{"compound": "Ca2GeO4", "space_group": "No. 36", "method": "r²SCAN0", "remark": "without LO-TO splitting", "highest zone-center phonon [cm-1]": 766}
{"compound": "BaMgO2", "space_group": "P3121", "method": "B3LYP", "remark": "without LO-TO splitting", "highest zone-center phonon [cm-1]": 619}
{"compound": "monoclinic Y4Al2O9", "method": "DFT-r2SCAN", "remark": "without LO-TO splitting", "highest zone-center phonon [cm-1]": 901}
{"compound": "NaSbTe2", "space_group": "No. 166", "method": "HSE06+D3", "remark": "without LO-TO splitting", "highest zone-center phonon [cm-1]": 182}
{"compound": "MgAl2O4 spinel", "space_group": "No. 227", "method": "DFT-HSE06", "remark": "without LO-TO splitting", "highest zone-center phonon [cm-1]": 774, "expt.": "highest zone-centre phonon 768 cm⁻¹ (cubic spinel, single crystal, confocal Raman)"}
{"compound": "stannite-type CuZn2GaS4", "method": "DFT-HSE06", "remark": "without LO-TO splitting", "highest zone-center phonon [cm-1]": 355}
{"compound": "Cs2V5O13", "space_group": "No. 107", "method": "r²SCAN+U", "remark": "without LO-TO splitting", "highest zone-center phonon [cm-1]": 1036}
{"compound": "chalcopyrite CuBSe2", "space_group": "I-42d", "method": "r²SCANh", "remark": "without LO-TO splitting", "highest zone-center phonon [cm-1]": 596}
{"compound": "Ti3SnO8", "space_group": "No. 65", "method": "PBE0", "remark": "without LO-TO splitting", "highest zone-center phonon [cm-1]": 815}
{"compound": "YSc3O6", "space_group": "No. 11", "method": "r²SCANh", "remark": "without LO-TO splitting", "highest zone-center phonon [cm-1]": 692}
{"compound": "Li7W5O16", "space_group": "P1", "method": "r²SCAN+U", "remark": "without LO-TO splitting", "highest zone-center phonon [cm-1]": 910}
{"compound": "GeSiSe3", "space_group": "P21/c", "method": "r²SCAN+D4", "remark": "without LO-TO splitting", "highest zone-center phonon [cm-1]": 453}